CdInPSe (Pmn21)
functional: HSE
computed band gap: 1.34 eV

LaOS (Cmce), (111) surface
functional: r²SCAN+rVV10
surface energy: 0.99 J/m²

Heusler AlAu₂Sc, (331) slab
functional: r²SCAN+rVV10
surface energy: 1.41 J/m²

hexagonal Gd2O3 (P-3m1), (0001) surface
functional: the study of adsorption in HSE06+D4 (starting from r²SCAN's structures)
adsorption energy of H2O by HSE06+D4: -0.65 eV
adsorption energy of NH3 by HSE06+D4: -0.73 eV
adsorption energy of H2O less that of NH3 by HSE06+D4: 0.08 eV

LaSc3Te6 (P21/m), Mg on Sc's site
functional: a hydrogen-like model (on r²SCAN+rVV10's band mass)
remark: a hydrogen-like estimate
defect's deepest level, from the nearer band edge: 0.02 eV
defect's acceptor level, above the valence-band top: 0.02 eV

CdAs2 (P21/c)
functional: HSE
computed band gap: 0.63 eV
experiment: CdAs2 (I4122): band gap 1.0 eV (approximate value, crystalline)

luzonite Ga3AlAs4 (P-43m)
functional: HSE06 with spin-orbit coupling where it matters, averaged at 300 K, over all directions
mean hole mass in HSE06: 0.42 mₑ

Hf₃SiO₈ (I4̄2m)
functional: HSE06, of the electrons alone, at long wavelengths
birefringence: 0.051
refractive index: 2.033

Ta₃Sr₂NaO₉ (P3̄m1), (022̄1) slab
functional: r²SCAN
surface energy: 1.28 J/m²

Ca2NiWO6 (P21/c)
functional: r²SCAN
formation energy: -2.63 eV per atom

GaCoU (P6̄2m)
functional: r²SCAN
net magnetic moment: 0.53 μB per atom
experiment: saturation moment per atom 0.1867 μB (1.8 K, spontaneous magnetisation along c)

FeMnSi₂ (P2₁), (010) slab
functional: r²SCAN
remark: on the MnSi side of (010), next to Fe, Mn and Si
energy of N2's fragments side by side in r2SCAN: -0.43 eV

Al₄Np (Imma)
functional: r²SCAN
largest atomic moment: 3.63 μB
magnetisation: 0.00 T
size of the spin polarisation at Fermi level: 0.00 %
lead of parallel spins over the best other order: -52 meV per magnetic atom

ordered Na₀.₅Li₁.₅Nb₄O₁₁ (P1)
functional: r²SCANh
volume: 12.1 Å³ per atom

Ag8Ga7SbO16 (P1), (111) surface
functional: r²SCAN
remark: may be polar
surface energy: 0.82 J/m²

Ta₂LaN₄ (Cmcm)
functional: r²SCAN
formation energy: -1.47 eV per atom